Calculated properties

According to r2SCAN+D3(BJ), zinc-blende GaN (space group F-43m) has a volume of 12 A^3/atom. In the lab, GaN (P63mc) shows a volume of 11.52 Å³/atom (diffraction).
According to DFT-LDA, ordered In0.25Sc0.5Al0.25N (space group No. 115) has a volume of 13 A^3/atom.
At the DFT (PBEsol) level, BaCaTi2O6 (space group I-42m) (+3.6% biaxial strain in the (100) plane) shows a volume of 12 A^3/atom.
According to PET-OMat-S (machine-learned potential), NbWCN (space group Pmm2) (-3% biaxial strain in the (010) plane) has a volume of 10 A^3/atom.